Computed values

According to PW91, Ge4Si (space group C2/m) (remark: doubtful: it includes the strain energy of another functional's geometry) has a heat of formation of 0.0 eV/atom.
At the GGA-PBEsol level, Bi2 Fe1 O6 Sc1 (space group R3) (-1.2% strain applied along the [0001] axis) (remark: doubtful) shows a hole effective mass mh* harmonically averaged over directions of 3.138 m0.
At the LDA+SOC level, rock salt AlAs (space group Fm-3m) (remark: doubtful: it includes the strain energy of another functional's geometry) shows a relative energy vs. the wurtzite polymorph of 203.9 meV per atom.
At the r²SCAN level, AlIn3P4 (space group Cm) (remark: doubtful) shows a heat of formation of -0.4 eV/atom.
At the PET-MAD-S 1.6 (machine-learned potential) level, Al1 B4 N5 (space group R3m) (biaxial ε∥ = +1%, (10-10) plane) shows a V/N of 7 A^3/atom.
At the GGA-PBE level, Mn2 O6 Sb1 Sc1 (space group R3) (remark: not the ground state) shows a largest local spin magnetic moment μ_spin of 4.446 μB. Experimentally, it has an ordered moment of 4.62 μB (for Mn, 4 K, neutron powder diffraction).
At the r2SCANh level, Sr2TiSnO6 (space group I4/m) (-1.6% uniaxial strain along [100]) shows a computed minimum direct band gap of 4.497 eV.
According to SevenNet-0 (machine-learned potential), ordered Hf0.5Zr0.5SiO4 (space group I-4) has a V/N of 10 A^3/atom.
At the rigid-ion Morse (force field) level, 2H delafossite CuAlO2 (biaxial ε∥ = +2%, (0001) plane) shows a V/N of 10 A^3/atom. When unstrained CuAlO2 (P63/mmc) is measured, the volume is 9.99 Å³/atom (diffraction).
According to GGA-PBEsol, Al2 Ca1 Hf1 O6 (space group Imm2) (+1.2% strain applied along the [100] axis) has a hole effective mass mh* harmonically averaged over directions of 1.201 m0, a ΔE vs. the undeformed cell of 1.136 meV per atom and a σ (uniaxial, tension positive) of 3.364 GPa.
At the EAM (force field) level, L10 NiPt shows an elastic stiffness coefficient c44 of 87.46 GPa, an isotropic Poisson ratio (VRH) of 0.378, a polycrystalline longitudinal elastic wave velocity vl of 4.171 km s⁻¹, an aggregate shear-wave velocity VS of 1.849 km s⁻¹ and a θD from the mean sound velocity of 267.0 K.
At the MACE-MPA-0 (machine-learned potential) level, Hf1 Mn1 (space group Pm-3m) shows a VRH shear modulus G of 76.79 GPa, a Young's modulus E in the Hill approximation of 191.8 GPa, an elastic stiffness coefficient c11 of 236.6 GPa, an elastic stiffness coefficient c12 of 72.48 GPa, an elastic stiffness coefficient c44 of 73.48 GPa and an isotropic Poisson ratio (VRH) of 0.249.
According to GGA-PBE, Co1 Fe1 Si1 (space group P-3m1) has a unit-cell parameter a of 3.945 Å, a c-axis lattice parameter of 4.867 Å, a crystallographic density Dx of 7.231 g/cc, an average distance from each atom to its closest neighbor of 2.400 Å, a shortest Si nearest-neighbour distance of 2.383 Å and a maximum first-shell bond length around silicon of 2.877 Å.
According to GGA-PBEsol, Zn4OsN4 (space group P-43m) has a heat of formation of 0.5 eV/atom.
According to HSE, Hg2 Te3 Zn1 (space group C2) (uniaxial strain ∥ [100]: +1%, transverse dimensions constant) has a computed minimum direct band gap of 1.475 eV.
At the GGA-PBEsol level, O8 Si3 Zr1 (space group C2) shows a conduction-band effective mass of 0.68 m0.
According to GGA-PBEsol, InGa4AlN6 (space group Cm) has a conduction-band effective mass of 0.16 m0.
According to SevenNet-l3i5+D3(BJ) (machine-learned potential), ordered Hg0.5Zn0.5Se0.5Te0.5 (space group R3m) has an elastic stiffness coefficient c44 of 10.64 GPa, an isotropic Poisson ratio (VRH) of 0.370, a polycrystalline longitudinal elastic wave velocity vl of 3.116 km s⁻¹, an aggregate shear-wave velocity VS of 1.416 km s⁻¹ and a θD from the mean sound velocity of 155.3 K.
According to rVV10, GaAsP2S6 (space group R3) has a crystallographic density Dx of 2.850 g/cc, an average distance from each atom to its closest neighbor of 2.218 Å, a unit-cell parameter a of 6.424 Å, a c-axis lattice parameter of 19.51 Å and an average distance from the S site to the atoms in its nearest-neighbour shell of 2.066 Å.
According to GGA-PBEsol, ordered Sn1.5Ge0.5C (space group P3m1) (biaxial ε∥ = -1.2%, (0001) plane) has a D(E) averaged from about 0.4 eV below to about 0.4 eV above EF of 0.221 states/eV per atom and a mean in-plane stress (negative in compression) of -2.099 GPa.
According to GGA-PBEsol, ZrTa6C7 (space group R-3m) (-0.75% biaxial strain in the (0001) plane) has a D(E) averaged from about 0.4 eV below to about 0.4 eV above EF of 0.293 states/eV per atom, a ΔE vs. the undeformed cell of 2.538 meV per atom and a mean in-plane stress (negative in compression) of -4.878 GPa.
According to PBE0, Ga1 O4 Sc1 Zn1 (space group R3m) has a computed minimum direct band gap of 4.891 eV.
According to HSE06@PBE, K4AgAuBi2 (space group C2/m) (-0.5% biaxial strain in the (100) plane) has a computed minimum direct band gap of 1.692 eV.
At the HSE06@PBE level, ordered Sn1.5Ge0.5SiN4 (space group Imm2) shows a computed bandgap energy of 2.1 eV.